DFT results

According to SOGGA, CoFeMn2 [Imm2] has a total magnetic moment per atom of 1.65 Bohr magnetons per atom.
At the r2SCAN meta-GGA level, FeH6LiNa2 [P-3m1] (↑↑↓) shows a total magnetic moment per atom of 0.03 Bohr magnetons per atom.
At the DFT (PBEsol) level, Ag6Co [R-3] shows a total magnetic moment per atom of 0.24 Bohr magnetons per atom.
According to HSE12, Co2HgRhSc4 [R-3m] ((0001)-plane biaxial strain: +2.4%, cell clamped out of plane) has a total magnetic moment per atom of 0.35 Bohr magnetons per atom.
According to vdW-DF-cx, Fe4CoPd3 [P4/mmm] has a total magnetic moment per atom of 1.78 Bohr magnetons per atom.
At the DFT (PBEsol) level, CoO8Sr4Ti [Cmmm] (P = 8 GPa) shows a total magnetic moment per atom of 0.07 Bohr magnetons per atom.
At the DFT-LDA level, MgMnSe2 [P4/mmm] (P = 5 GPa) (remark: not the ground state) shows a total magnetic moment per atom of 1.01 Bohr magnetons per atom.
At the r2SCANh level, CsS2Tm [R-3m] (+2% isotropic strain within the (0001) plane) shows a total magnetic moment per atom of 0.50 Bohr magnetons per atom.
According to HSE06 hybrid DFT, Fe3NiO6 [Cmmm] (remark: doubtful: the k-mesh, or the interpolation on it, may be too coarse) has a total magnetic moment per atom of 0.54 Bohr magnetons per atom.
According to HSE06 hybrid DFT, NbVO4 [Pmc21] has a total magnetic moment per atom of 0.33 Bohr magnetons per atom.
At the HSE06 hybrid DFT level, B2O6SnV [R-3] (-0.8% [0001] uniaxial strain) shows a total magnetic moment per atom of 0.10 Bohr magnetons per atom.
According to SCAN+rVV10, Ni7Sn [P-6m2] (-3.6% biaxial strain in the (0001) plane, other dimensions held) has a total magnetic moment per atom of 0.42 Bohr magnetons per atom.
At the DFT-LDA level, CMn6N2 [P-31m] (P = 10 GPa) shows a total magnetic moment per atom of 0.27 Bohr magnetons per atom.
At the DFT (PBEsol) level, CrCuS3Sr [Cmcm] (↑↑↓) shows a total magnetic moment per atom of 0.17 Bohr magnetons per atom.
At the r2SCAN+rVV10 level, KTi2F7 [Cmmm] shows a total magnetic moment per atom of 0.20 Bohr magnetons per atom.
At the r2SCAN+SOC level, tau-AlMn shows a total magnetic moment per atom of 1.35 Bohr magnetons per atom.
According to r2SCAN+rVV10, L10 FeNi has a total magnetic moment per atom of 1.76 Bohr magnetons per atom. Experiment gives Fe0.5Ni0.5 (alloy, Fm-3m) a saturation moment per atom of 1.65 μB (magnetisation).
At the r2SCAN meta-GGA level, Ni2O6Sr [P-31m] (lattice fixed to that of SrPt2O6) shows a total magnetic moment per atom of 0.22 Bohr magnetons per atom.
According to r2SCAN meta-GGA, Cr3Co4Sn2 [P-3m1] (remark: not the ground state) has a total magnetic moment per atom of 1.06 Bohr magnetons per atom.
According to r2SCAN meta-GGA, IrLaO6Sb [P312] (lattice fixed to that of LaTaSbO6) has a total magnetic moment per atom of 0.11 Bohr magnetons per atom.
At the DFT-LDA level, CoIr2Mo [Amm2] shows a total magnetic moment per atom of 0.08 Bohr magnetons per atom.
At the DFT (PBEsol) level, F6MgMo [P-31c] (-1.6% isotropic strain within the (0001) plane) shows a total magnetic moment per atom of 0.25 Bohr magnetons per atom.
At the DFT-LDA level, Mg6MnO8 [Fm-3m] (-1% [001] uniaxial strain) shows a total magnetic moment per atom of 0.20 Bohr magnetons per atom.
At the DFT (PBEsol) level, InMg2MoO6 [R3] shows a total magnetic moment per atom of 0.10 Bohr magnetons per atom.